Computed values

Compound, Symmetry, experimental value, Theory, Calculated Eg [eV]
NiCu8Ge3, P63, -, r2SCAN, 0.00
tungsten dioxide, P21, -, r²SCAN+U, 1.03
CsRh10Al8Te2, P4/mmm, -, r2SCAN, 0.00
Cs2BaO2, R-3m, -, HSE06, 2.34
Na4Mo3Te5, P21/c, -, HSE06, 0.45
beryllium silicate, Cc, "Be2SiO4 (R-3): band gap = 8.5 eV (single crystal, 300 K, estimate from VUV reflection and luminescence excitation spectra)", HSE06, 6.80
TlAg12Ga5B6O24, C2, -, r²SCANh, 1.42
LaBN2, R-3c, -, HSE06, 3.09
LiTiSi, P63/mmc, -, r2SCAN, 0.00
WMoTe4, Pmmn, -, HSE06, 1.33
K2In(HF2)S2, C2221, -, HSE06, 3.08
Y8Al3AsO19, P21, -, HSE06, 5.70
Li2Cr2O7, P-1, -, r²SCAN+rVV10, 2.50
Na12Ce7O19(O2), P1, -, r2SCAN, 2.11
Cu9O2, P-4m2, -, r2SCAN, 0.00
CdBe2Se3, Fdd2, -, HSE06, 3.38